Task: estimate the r2SCAN meta-GGA result for Pd4GeP (No. 62).
Answer: palladium 4d density of states at the Fermi energy per eV per palladium atom 0.20, germanium 4s density of states at the Fermi energy per eV per germanium atom 0.097, germanium 4p density of states at the Fermi energy per eV per germanium atom 0.25 and phosphorus 3p density of states at the Fermi energy per eV per phosphorus atom 0.36

Task: estimate the r²SCAN+U result for TlBaVF6 (No. 156).
Answer: Tl 6s electron count per atom (filled states) 1.9, band center ε_6s − E_VBM of occupied Tl states -3.23 eV, Tl 6p electron count per atom (filled states) 0.4, band center ε_6p − E_VBM of occupied Tl states -5.04 eV, Ba 5p electron count per atom (filled states) 5.9 and band center ε_5p − E_VBM of occupied Ba states -11.90 eV

Q: What does r2SCAN meta-GGA give for ZrPt5Zn4 (No. 123)?
A: The V/N is 14.9 Å^3/atom.

Task: estimate the r2SCAN meta-GGA result for Sr2NiZn7 (No. 115).
Answer: ratio of absorption cross-section to particle volume for a small sphere suspended in water at wavelengths of 400 to 700 nm 20 μm²/μm³ and ratio of absorption cross-section to particle volume for a small sphere suspended in water at wavelengths of 700 to 1350 nm 4.1 μm²/μm³

Task: estimate the r2SCAN meta-GGA result for Ta2CrCo3 (R-3m).
Answer: EFG Vzz (Ta) -2.87 ×10²¹ V/m², electric field gradient asymmetry η at the tantalum nucleus 0.00, Ta NQCC (absolute value) 220 MHz, highest nuclear quadrupole resonance frequency of tantalum 47.1 MHz, EFG Vzz (Cr) -1.85 ×10²¹ V/m² and electric field gradient asymmetry η at the chromium nucleus 0.00

Task: estimate the HSE06 hybrid DFT result for SrAmHfTiO6 (F-43m).
Answer: calculated energy band gap 0.77 eV

Task: estimate the r2SCAN meta-GGA result for YMgAgZn (No. 216).
Answer: real relative permittivity (n² − k²) at 633 nm -3.9 and imaginary part of the dielectric function at 633 nm 7.5

Q: What does r²SCAN+rVV10 give for AuSn2Sb2 (No. 55)?
A: The electronic density of states N(EF) with SO coupling is 0.44 per eV per atom.

Q: What does r2SCAN meta-GGA give for MgRhIr2 (No. 44)?
A: The elastic tensor component C44 is 96.4 GPa, the elastic tensor component C55 is 132 GPa and the elastic tensor component C66 is 87.7 GPa.

Task: estimate the r2SCAN meta-GGA result for Cs2Sb4O11 (No. 12).
Answer: pressure derivative of the band gap 88.3 meV/GPa, calculated V(dE_g/dV) -7.64 eV, calculated slope of the minimum direct gap vs. ln(V/V0) -7.76 eV and bulk modulus 86.5 GPa

Q: What does r²SCAN+rVV10 give for AsS2 (C2/m)?
A: The calculated energy band gap is 1.19 eV.

Task: estimate the r2SCAN meta-GGA result for SrAg2Au4 (No. 139).
Answer: closest Ag–Ag contact distance 2.71 angstrom, closest Au–Au contact distance 2.83 angstrom and shortest Sr–Au distance 3.12 angstrom

Q: What does r2SCAN meta-GGA give for Sc2MgMo (No. 47)?
A: The Sc 3d electron count per atom (filled states) is 1.9, the DOS-weighted average of E − EF over occupied Sc 3d states is -1.18 eV, the Mo 4d electron count per atom (filled states) is 5.6 and the DOS-weighted average of E − EF over occupied Mo 4d states is -1.27 eV.

Task: estimate the r²SCAN+rVV10 result for Tl3Pb2TaS6 (No. 12).
Answer: electron effective mass at 4° from the a axis 1.0 m0, b-axis electron effective mass 1.1 m0 and me* (4° from c*) 2.2 m0

Q: What does r2SCAN meta-GGA give for SrMgGa2Al2 (No. 164)?
A: The EFG Vzz (Sr) is -1.15 ×10²¹ V/m², the electric field gradient asymmetry η at the strontium nucleus is 0.00, the Sr NQCC (absolute value) is 8.45 MHz, the highest nuclear quadrupole resonance frequency of strontium is 1.41 MHz, the EFG Vzz (Mg) is 0.03 ×10²¹ V/m² and the EFG Vzz (Ga) is 4.29 ×10²¹ V/m².

Q: What does HSE06 hybrid DFT give for MgHfP2 (No. 166)?
A: The calculated band-gap energy (incl. SOC) is 0.00 eV.

Q: What does r²SCAN shifted to the HSE06 gap+SOC give for Rb4I2BrCl (P2/m)?
A: The photon energy at which the direct absorption coefficient reaches 1 μm⁻¹ is 4.73 eV, the calculated onset–gap separation (E_onset − E_gap) is 0.17 eV, the photon energy at which the direct absorption coefficient reaches 10 μm⁻¹ is 5.86 eV, the direct absorption coefficient at 589 nm is 0.00 per μm and the ideal solar cell efficiency for a 0.5 μm thick absorber with direct absorption only is 0.0 %.

Q: What does r2SCAN meta-GGA give for ZrTiZnN (No. 63)?
A: The real relative permittivity (n² − k²) at 633 nm is 1.7 and the imaginary part of the dielectric function at 633 nm is 24.

Task: estimate the HSE06 hybrid DFT result for RbHI (No. 12).
Answer: calculated Eg^dir 5.26 eV, calculated band-gap energy (incl. SOC) 5.00 eV and calculated direct gap Eg,dir with spin-orbit coupling included 5.00 eV

Task: estimate the r²SCAN+rVV10 shifted to the HSE06 gap result for C20H12AgN3O3 (No. 2).
Answer: RI at 589 nm (34° from the c axis) 1.62, refractive index at 589 nm for light polarized at 28° to a 1.97 and principal refractive index at 589 nm approximately along b* 2.62

Task: estimate the r²SCAN+U result for Li2CuW2O8 (No. 2).
Answer: V/N 10.7 Å^3/atom
Measurements on Li2CuW2O8 (P-1) find a volume of 10.64 Å³/atom (diffraction).

Task: estimate the r2SCAN meta-GGA result for Mo2CrGa (No. 40).
Answer: elastic tensor component C11 385 GPa, elastic tensor component C12 94.5 GPa, elastic tensor component C13 99.5 GPa, elastic tensor component C22 347 GPa, elastic tensor component C23 130 GPa and elastic tensor component C33 319 GPa

Task: estimate the r²SCAN+SOC result for Ce2AsON (No. 156).
Answer: valence-band spin-splitting energy 0.00 meV and magnitude of the conduction-band spin splitting 0.00 meV

Q: What does r²SCAN shifted to the HSE06 gap give for Na2PtH2F8 (No. 12)?
A: The refractive index extrapolated to infinite wavelength is 1.52, the high-frequency dielectric constant ε∞ is 2.31, the index of refraction n for 589 nm light is 1.53, the long-wavelength Δn is 0.019, the birefringence at a wavelength of 589 nm is 0.019 and the Abbe number is 51.

Q: What does r2SCAN meta-GGA give for Y2PdGa (No. 11)?
A: The ratio of absorption cross-section to particle volume for a small sphere suspended in water at wavelengths of 400 to 700 nm is 27 μm²/μm³ and the ratio of absorption cross-section to particle volume for a small sphere suspended in water at wavelengths of 700 to 1350 nm is 5.4 μm²/μm³.

Task: estimate the HSE06 hybrid DFT result for Tm-123 (No. 47) (remark: 4f levels left out).
Answer: calculated energy band gap 0.00 eV

Q: What does r²SCAN+rVV10 give for La4YS7 (Cm)?
A: The bulk resistivity times mean free path along the axis where the product is largest is 260 ×10⁻¹⁶ Ω m².

Q: What does r²SCAN+rVV10 shifted to the HSE06 gap give for C9H20Cl4N4O2Si (No. 4)?
A: The refractive index extrapolated to infinite wavelength is 1.64, the high-frequency dielectric constant ε∞ is 2.68, the index of refraction n for 589 nm light is 1.66, the long-wavelength Δn is 0.067, the birefringence at a wavelength of 589 nm is 0.071 and the Abbe number is 52.

Task: estimate the r2SCAN meta-GGA result for Ag2Ga4Al3 (No. 2).
Answer: shortest Ag–Ga distance 2.65 angstrom and shortest Ga–Al distance 2.66 angstrom

Q: What does r²SCAN+rVV10 give for Ba2NiP2 (No. 12)?
A: The mean Bader basin volume V_Bader of Ba is 26.7 Å3, the mean Bader basin volume V_Bader of Ni is 16.5 Å3 and the mean Bader basin volume V_Bader of P is 27.3 Å3.

Q: What does HSE06 hybrid DFT give for Tl2TeCl6 (No. 225)?
A: The calculated energy band gap is 3.10 eV.

Q: What does HSE06 hybrid DFT give for CoN2F2 (No. 164)?
A: The calculated Eg^dir is 5.20 eV.